AMSET without the carriers' screening of phonons (r2SCAN's bands fitted to HSE06's, with spin-orbit coupling) gives tetragonal CuInSiS4 in I-4 a polar optical phonon (POP) fraction of intrinsic hole scattering at 600 K of 94 %, a ratio of the maximum p-type power factor along the best axis to the worst-axis power factor at the same carrier concentration (AMSET, 600 K) of 1.4, a peak thermoelectric power factor (PF) for holes along the most favorable axis calculated with AMSET at 600 K of 10.1 μW/(cm K²), a hole conductivity σp from AMSET (10¹⁹ holes/cm³, 600 K) of 4 S/cm and an AMSET-calculated mobility at 600 K for a hole concentration of 10¹⁹ cm⁻³ of 3 cm²/Vs.
DFT (r2SCAN) predicts that rhombohedral Hf6O in R-3 has a width of the spectral range with hyperbolic behavior of 0.00 eV, a C*ab of 2, a lightness L* of 77, a CIE a* of 2, a b* (yellowness/blueness) of 0.0 and a minimum principal-axis plasma energy ħω_p,min of 2.04 eV.
Experiment gives SrZnSb2 (Pnma) a volume of 28.08 Å³/atom (diffraction). DFT (r2SCAN) gives orthorhombic SrZnSb2 in Pnma a cell volume per atom of 28.2 Å³/atom.
r2SCAN+rVV10 predicts that the (110) surface of tetragonal TlInTe2 in I4/mcm (remark: may be polar) has a surface formation energy of 0.59 J m⁻².
r2SCAN+rVV10 gives the (100) surface of RbBi4Se7 in C2/m (remark: may be polar) a surface formation energy of 0.41 J m⁻².
Boltzmann equation in r2SCAN+rVV10 gives monoclinic Mg2HgTe3 in Cc a max-to-min anisotropy ratio of the phonon thermal conductivity at 300 K from r²SCAN BTE calculations of 1.21, a minimum principal component of κph(300 K) from the BTE at the r²SCAN level of 1.06 W/(m K), an average relative linewidth ⟨Γ/ω⟩ at 300 K from the r2SCAN phonon Boltzmann equation of 2.90 % and a direction-averaged lattice thermal conductivity κL at 300 K from dispersion-corrected r2SCAN of 1.2 W/(m K).
hybrid DFT (HSE06) predicts that LiGaPo2 in I-42d has a calculated energy band gap of 1.39 eV.
r2SCAN+rVV10 predicts that švenekite (CaH4As2O8) has a crystallographic density Dx of 3.37 g/cc, a decomposition energy (negative if stable) of 30 meV atom⁻¹ and a cohesive energy Ec of 4.29 eV per atom.
r2SCAN+rVV10 gives tetragonal Sr2AlSbO6(211) in I4/m (remark: may be polar) a surface formation energy of 1.76 J m⁻².
Experimentally, K6Co2O5 (P42/mnm) has a volume of 19.91 Å³/atom (293 K, diffraction). r2SCAN+U predicts that tetragonal K6Co2O5 in P42/mnm has a cell volume per atom of 19.6 Å³/atom.
MPB, on r2SCAN+rVV10 with the gap of HSE06 predicts that tetragonal Cd3ZnTe4 in I-42m has a lower wavelength bound of a waveguide's anomalous-dispersion regime of 971 nm.
When RuMo2Se4 (Chevrel phase, R-3) is measured, the band gap is 1.3 eV. hybrid DFT (HSE06) gives RuMo2Se4 in P-1 a calculated direct gap Eg^dir of 0.86 eV.
In experiments on NaBO2 (R-3c), the formation enthalpy is -231.7 kcal/mol, or -2.512 eV/atom. DFT (r2SCAN) predicts that NaBO2 in R-3c has a formation enthalpy of -2.44 eV per atom.
hybrid DFT (HSE06) predicts that CdCN2 in R-3m has a BTE-calculated a-axis lattice thermal conductivity κL at T = 300 K at the HSE06 level of 3.91 W/(m K), a κL along b at 300 K (BTE, HSE06) of 3.91 W/(m K), a lattice thermal cond. κ_latt ∥ c (T = 300 K, HSE06, Boltzmann eq.) of 6.31 W/(m K), a κ-weighted median phonon MFP (HSE06, BTE, 300 K) of 24.7 nm, a mean phonon thermal conductivity κph at 300 K for isotopically pure material (Boltzmann transport, HSE06) of 4.73 W/(m K) and a four-phonon scattering fraction for heat-carrying phonons at 300 K (BTE, HSE06) of 21.1 %.
r2SCAN with the gap of HSE06, with independent particles predicts that In3GaO6 in Ia-3 has an extinction coefficient k of the film at 532 nm of 0.00 and a n (film, λ = 532 nm) of 2.05.
r2SCAN+rVV10 gives Bi3ScO6 in R-3 a rigidity modulus of 35 GPa and a Young's modulus of 93 GPa.
r2SCAN+rVV10, from the elastic constants gives triclinic Ag2CdSiTe3Se in P1 a polycrystalline P-wave velocity VP of 3.25 km/s, a S-wave velocity VS of the polycrystalline aggregate of 1.52 km/s and a θD from the elastic constants Cij of 164 K.
DFT (r2SCAN) gives wurtzite CdO in P63mc (temperature: 300) a highest principal lattice thermal conductivity (LTC) at 300 K from an r2SCAN phonon BTE calculation of 17.50 W/(m K), an isotope-pure κph at T = 300 K, averaged over directions (BTE, r2SCAN) of 14.22 W/(m K), a four-phonon scattering fraction for heat-carrying modes at 300 K from the Boltzmann transport equation with r2SCAN of 16.7 %, a MFP below which phonons contribute 50% of κ_lat at 300 K (r²SCAN, BTE) of 24.5 nm, an a-axis lattice thermal conductivity at 300 K (r2SCAN, phonon BTE) of 12.00 W/(m K) and a κL along b at 300 K (r2SCAN, phonon BTE) of 12.00 W/(m K).
DFT (r2SCAN) gives hexagonal SrNi3Ge2 in P63/mmc an rms group velocity of electrons at the Fermi energy of 5.86 10⁵ m/s, a plasma frequency along the a axis of 5.89 eV, an ωp (E ∥ b) of 5.89 eV and an intraband plasma frequency for c-axis polarisation of 1.16 eV.
DFT (r2SCAN) predicts that cubic HfIr2Zn in Fm-3m has a rigidity modulus of 99 GPa and a Young's modulus of 260 GPa.
Experiment gives AgIn5Te8 (P-42m) a band gap of 1.11 eV (optical). hybrid DFT (HSE06) gives tetragonal AgIn5Te8 in P-42m a calculated energy band gap of 1.09 eV.
DFT (r2SCAN) predicts that orthorhombic Zr3AuS in Cmcm has a bulk modulus K of 134 GPa.
G₀W₀@r2SCAN predicts that cubic TaV3 in Fm-3m (start: r²SCAN) has a G0W0 electron lifetime at 2 eV of 6.3 fs, an inelastic mean free path (IMFP) of 2 eV electrons from G₀W₀ of 2.2 nm, a τh at 2 eV (G₀W₀) of 2.6 fs, a G0W0 hole inelastic mean free path at 2 eV of 0.8 nm and an inelastic mean free path (IMFP) of 5 eV electrons from G₀W₀ of 0.5 nm.
DFT (r2SCAN) predicts that tetragonal MnPtO4(100) in I41md has an E_vac − EF of 7.10 eV.
HSE06+D3 predicts that monoclinic Tl4ThSe4 in C2/m has a calculated energy band gap of 1.62 eV.
Meep, on r2SCAN with the gap of G₀W₀@r2SCAN predicts that SrThN2 in R-3m (gap: G0W0, wavelength: 193, period: 100, width: 30, height: 150) has a WGP ER (λ = 193 nm) of 37.6 dB and a WGP transmission T (λ = 193 nm) of 25 %.
Boltzmann equation in the hybrid HSE06+D3 gives monoclinic SiSeS in P21/c (temperature: 300) an average lattice thermal conductivity at 300 K from the Boltzmann transport equation (HSE06) of 3.50 W/(m K), a min. principal κL (300 K, BTE, HSE06) of 1.03 W/(m K), an anisotropy factor κ_lat(max)/κ_lat(min) at T = 300 K from the BTE with the HSE06 hybrid functional of 6.12, an average phonon broadening relative to mode frequency at 300 K from the BTE with the HSE06 hybrid functional of 0.90 % and an off-diagonal share of the lattice thermal conductivity at 300 K in an HSE06 BTE calculation of 2.00 %.
DFT (r2SCAN) gives tetragonal LuRu2P2 in I4/mmm an rms group velocity of electrons at the Fermi energy of 5.63 10⁵ m/s, a plasma frequency along the a axis of 3.81 eV, an ωp (E ∥ b) of 3.81 eV and an intraband plasma frequency for c-axis polarisation of 5.36 eV.
r2SCAN+rVV10 predicts that Li2HgBi in I4/mmm has a magnetic moment of 0.00 Bohr magnetons per atom.
r2SCAN, averaged at 300 K, over all directions predicts that orthorhombic Bi2TiO5 in Cmc21 has an average hole effective mass of 2.15 m0.
DFT (r2SCAN) predicts that Mg3Ag6Zn in P4mm has a second-largest principal plasma energy ħω_p as a fraction of the largest of 1, a flat-surface absorptance averaged over the solar spectrum of 16 %, a visible light transmission (VLT) at 200 nm film thickness of 0.00 %, a plasmonic figure of merit −ε′/ε″ at 555 nm of 0.90, an optical reflectivity at a wavelength of 555 nm of 66 % and a ΔR between polarizations at 555 nm of 8 points.
DFT (r2SCAN) gives orthorhombic SrAg2SiTe4 in I222 a formation enthalpy of -0.57 eV per atom.